Q: What does r²SCAN give for BaCaCoNaN (space group Imma)?
A: The mass density is 4.082 g/cc, the nearest-neighbor distance averaged over all atoms is 2.496 Å, the unit-cell edge length a is 7.161 Å, the b-axis lattice constant is 7.720 Å, the c is 8.045 Å and the mean interatomic distance between barium and its 2 nearest neighbouring atoms is 2.875 Å.

Task: estimate the r²SCAN result for intermetallic Zr₂Ta₆Rh (space group Immm).
Answer: mass density 13.79 g/cc, nearest-neighbor distance averaged over all atoms 2.801 Å, unit-cell edge length a 3.338 Å, b-axis lattice constant 9.897 Å, c 9.996 Å and mean interatomic distance between zirconium and its 14 nearest neighbouring atoms 3.105 Å

Task: estimate the r²SCAN result for intermetallic Nb₂RhAl₃ (space group P6₃/mmc).
Answer: mass density 6.652 g/cc, nearest-neighbor distance averaged over all atoms 2.597 Å, unit-cell edge length a 5.198 Å, c 7.887 Å and mean interatomic distance between rhodium and its 6 nearest neighbouring atoms 2.493 Å

Q: What does PBEsol give for Zr2TeSe (space group Pmc21)?
A: The mass density is 7.352 g/cc, the nearest-neighbor distance averaged over all atoms is 2.759 Å, the unit-cell edge length a is 3.629 Å, the b-axis lattice constant is 6.762 Å, the c is 7.161 Å and the mean interatomic distance between tellurium and its 6 nearest neighbouring atoms is 2.864 Å.

Q: What does PBEsol give for Mn2Fe4CoNi2Pd3 (space group Pmm2)?
A: The mass density is 9.263 g/cc, the nearest-neighbor distance averaged over all atoms is 2.518 Å, the unit-cell edge length a is 2.668 Å, the b-axis lattice constant is 3.462 Å, the c is 16.09 Å and the mean interatomic distance between nickel and its 12 nearest neighbouring atoms is 2.560 Å.

Task: estimate the r²SCAN result for intermetallic Li₃Ag₃Au₅ (space group Cm).
Answer: mass density 12.18 g/cc, nearest-neighbor distance averaged over all atoms 2.815 Å, unit-cell edge length a 9.023 Å, b-axis lattice constant 4.056 Å, c 10.24 Å and β (conventional cell) 104.9 deg

Task: estimate the r²SCAN result for Co₃CSn (space group R3̄m).
Answer: mass density 9.104 g/cc, nearest-neighbor distance averaged over all atoms 2.072 Å and mean interatomic distance between carbon and its 6 nearest neighbouring atoms 1.914 Å

Q: What does r²SCAN give for Mg₂Cd₂Hg₄Te₃Se₅ (space group I4mm)?
A: The mass density is 7.718 g/cc, the nearest-neighbor distance averaged over all atoms is 2.849 Å, the unit-cell edge length a is 5.798 Å, the c is 23.72 Å, the mean interatomic distance between tellurium and its 6 nearest neighbouring atoms is 2.932 Å and the mean interatomic distance between selenium and its 6 nearest neighbouring atoms is 2.918 Å.

Task: estimate the PBEsol result for MoWCoNi₄Cu (space group I4mm).
Answer: mass density 11.30 g/cc, nearest-neighbor distance averaged over all atoms 2.537 Å, unit-cell edge length a 5.094 Å, c 14.43 Å, mean interatomic distance between tungsten and its 12 nearest neighbouring atoms 2.546 Å and mean interatomic distance between molybdenum and its 12 nearest neighbouring atoms 2.551 Å

Q: What does r²SCAN give for BaSrLa₂Ti₄O₁₂ (space group I4/mmm)?
A: The mass density is 5.976 g/cc, the nearest-neighbor distance averaged over all atoms is 2.126 Å, the unit-cell edge length a is 5.591 Å, the c is 15.75 Å, the mean interatomic distance between barium and its 12 nearest neighbouring atoms is 2.852 Å and the mean interatomic distance between strontium and its 12 nearest neighbouring atoms is 2.836 Å.

Q: What does r²SCAN give for Al₅GaN₂As₄ (space group Cm)?
A: The mass density is 4.034 g/cc, the nearest-neighbor distance averaged over all atoms is 2.132 Å, the unit-cell edge length a is 19.36 Å, the b-axis lattice constant is 3.719 Å, the c is 6.449 Å and the β (conventional cell) is 109.3 deg.

Q: What does r²SCAN give for the niobium selenide Nb₃Se (space group Pm3̄n)?
A: The mass density is 8.770 g/cc, the nearest-neighbor distance averaged over all atoms is 2.644 Å, the unit-cell edge length a is 5.136 Å and the mean interatomic distance between selenium and its 12 nearest neighbouring atoms is 2.871 Å.

Q: What does r²SCAN give for intermetallic Al₉Ni₄Pt₂ (space group R3)?
A: The mass density is 6.675 g/cc, the nearest-neighbor distance averaged over all atoms is 2.443 Å, the unit-cell edge length a is 7.080 Å, the c is 14.92 Å, the mean interatomic distance between nickel and its 11 nearest neighbouring atoms is 2.578 Å and the mean interatomic distance between platinum and its 11 nearest neighbouring atoms is 2.619 Å.

Q: What does r²SCAN give for SnGe₆Se₃S₂Te₂ (space group Imm2)?
A: The mass density is 5.313 g/cc, the nearest-neighbor distance averaged over all atoms is 2.635 Å, the unit-cell edge length a is 3.939 Å, the b-axis lattice constant is 5.794 Å, the c is 30.42 Å and the mean interatomic distance between selenium and its 6 nearest neighbouring atoms is 2.931 Å.

Q: What does PBEsol give for Ba₆Mg₆In₄GaGe (space group P6̄2m)?
A: The mass density is 4.674 g/cc, the nearest-neighbor distance averaged over all atoms is 3.204 Å, the unit-cell edge length a is 8.046 Å, the c is 9.958 Å, the mean interatomic distance between gallium and its 9 nearest neighbouring atoms is 3.195 Å and the mean interatomic distance between germanium and its 9 nearest neighbouring atoms is 3.190 Å.

Task: estimate the r²SCAN result for Ni₃SiGe₃ (space group Cm).
Answer: mass density 7.204 g/cc, nearest-neighbor distance averaged over all atoms 2.375 Å, mean interatomic distance between silicon and its 6 nearest neighbouring atoms 2.429 Å and mean interatomic distance between germanium and its 6 nearest neighbouring atoms 2.453 Å

Task: estimate the PBEsol result for Cs₄ZnCdSb₂H₂ (space group Pm).
Answer: mass density 4.449 g/cc, nearest-neighbor distance averaged over all atoms 2.543 Å, unit-cell edge length a 7.756 Å, b-axis lattice constant 4.607 Å, c 10.56 Å and β (conventional cell) 109.3 deg

Q: What does r²SCAN give for HgAl₂Ga₂Sb₄Te (space group Pm)?
A: The mass density is 5.527 g/cc, the nearest-neighbor distance averaged over all atoms is 2.667 Å, the unit-cell edge length a is 7.600 Å, the b-axis lattice constant is 4.407 Å, the c is 18.27 Å and the β (conventional cell) is 97.84 deg.

Q: What does r²SCAN give for the titanium ruthenium bismuth oxide TiRuBi₂O₈ (space group Amm2)?
A: The mass density is 7.370 g/cc, the nearest-neighbor distance averaged over all atoms is 1.982 Å, the unit-cell edge length a is 5.536 Å, the b-axis lattice constant is 3.825 Å, the c is 14.79 Å and the mean interatomic distance between ruthenium and its 6 nearest neighbouring atoms is 1.905 Å.

Task: estimate the PBEsol result for intermetallic Ti₃CoNi₃Zn (space group Cm).
Answer: mass density 7.323 g/cc, nearest-neighbor distance averaged over all atoms 2.482 Å, mean interatomic distance between cobalt and its 8 nearest neighbouring atoms 2.566 Å and mean interatomic distance between nickel and its 8 nearest neighbouring atoms 2.533 Å

Task: estimate the r²SCAN result for SiGe3C4 (space group Amm2).
Answer: mass density 5.059 g/cc, nearest-neighbor distance averaged over all atoms 1.922 Å, unit-cell edge length a 3.186 Å, b-axis lattice constant 7.853 Å, c 7.714 Å and mean interatomic distance between silicon and its 4 nearest neighbouring atoms 1.904 Å

Task: estimate the PBEsol result for Pt2Ni2CuRu3 (space group I4mm).
Answer: mass density 14.11 g/cc, nearest-neighbor distance averaged over all atoms 2.565 Å, unit-cell edge length a 3.764 Å, c 14.53 Å, mean interatomic distance between copper and its 12 nearest neighbouring atoms 2.595 Å and mean interatomic distance between ruthenium and its 12 nearest neighbouring atoms 2.635 Å

Task: estimate the r²SCAN result for ε-Ag₃Sn.
Answer: mass density 9.746 g/cc, nearest-neighbor distance averaged over all atoms 2.955 Å and mean interatomic distance between tin and its 12 nearest neighbouring atoms 2.993 Å
As measured, Ag3Sn (Pmmn) has a density of 9.93 g/cm³ (Cu3Ti type (oP8)).

Task: estimate the PBEsol result for VCr3Ru4 (space group Im-3m).
Answer: mass density 9.855 g/cc, nearest-neighbor distance averaged over all atoms 2.557 Å, unit-cell edge length a 5.906 Å, mean interatomic distance between vanadium and its 8 nearest neighbouring atoms 2.557 Å and mean interatomic distance between chromium and its 8 nearest neighbouring atoms 2.557 Å

Task: estimate the r²SCAN result for Zn₂CdS₂Se (space group Cmc2₁).
Answer: mass density 4.787 g/cc, nearest-neighbor distance averaged over all atoms 2.391 Å, unit-cell edge length a 12.04 Å, b-axis lattice constant 6.886 Å, c 6.465 Å and mean interatomic distance between zinc and its 4 nearest neighbouring atoms 2.368 Å

Task: estimate the r²SCAN result for NiRu2Si2 (space group Pmma).
Answer: mass density 7.736 g/cc, nearest-neighbor distance averaged over all atoms 2.431 Å, unit-cell edge length a 5.108 Å, b-axis lattice constant 3.854 Å, c 6.913 Å and mean interatomic distance between ruthenium and its 10 nearest neighbouring atoms 2.539 Å

Task: estimate the r²SCAN result for the barium niobium oxide Ba₅Nb₄O₁₅ (space group P3̄m1).
Answer: mass density 6.239 g/cc, nearest-neighbor distance averaged over all atoms 2.097 Å, unit-cell edge length a 5.811 Å, c 11.82 Å and mean interatomic distance between niobium and its 3 nearest neighbouring atoms 1.892 Å
When Ba5Nb4O15 (P-3m1) is measured, a = 5.795, c = 11.788 Å (293 K, powder X-ray diffraction).

Task: estimate the HSE06 result for the hafnium oxide HfO₂ (space group P4/nbm).
Answer: mass density 10.64 g/cc, nearest-neighbor distance averaged over all atoms 2.069 Å, unit-cell edge length a 5.096 Å, c 5.058 Å and mean interatomic distance between hafnium and its 4 nearest neighbouring atoms 2.120 Å
In experiments on HfO2 (phase not stated), the density is 10.2 g/cm³.

Q: What does HSE06 give for Sr₃CoC₃P₃ (space group P6₃/m)?
A: The mass density is 3.277 g/cc, the nearest-neighbor distance averaged over all atoms is 2.012 Å, the unit-cell edge length a is 9.462 Å, the c is 5.892 Å and the average distance from P to the nearest atom is 1.670 Å.

Task: estimate the r²SCAN result for Zr₆ON₃ (space group R3).
Answer: mass density 6.955 g/cc, nearest-neighbor distance averaged over all atoms 2.261 Å, unit-cell edge length a 5.651 Å, c 15.68 Å, mean interatomic distance between oxygen and its 6 nearest neighbouring atoms 2.309 Å and mean interatomic distance between nitrogen and its 6 nearest neighbouring atoms 2.279 Å

Q: What does HSE06 give for MgCd₂ZnTe₃S (space group Cm)?
A: The mass density is 4.965 g/cc, the nearest-neighbor distance averaged over all atoms is 2.571 Å, the unit-cell edge length a is 8.830 Å, the b-axis lattice constant is 8.854 Å, the c is 6.240 Å and the β (conventional cell) is 90.60 deg.

Task: estimate the rev-vdW-DF2 result for the zinc selenide ZnSe (space group C2).
Answer: mass density 5.729 g/cc, nearest-neighbor distance averaged over all atoms 2.506 Å and mean interatomic distance between zinc and its 2 nearest neighbouring atoms 2.506 Å
Experiment gives ZnSe (sphalerite, F-43m) a density of 5.264 g/cm³.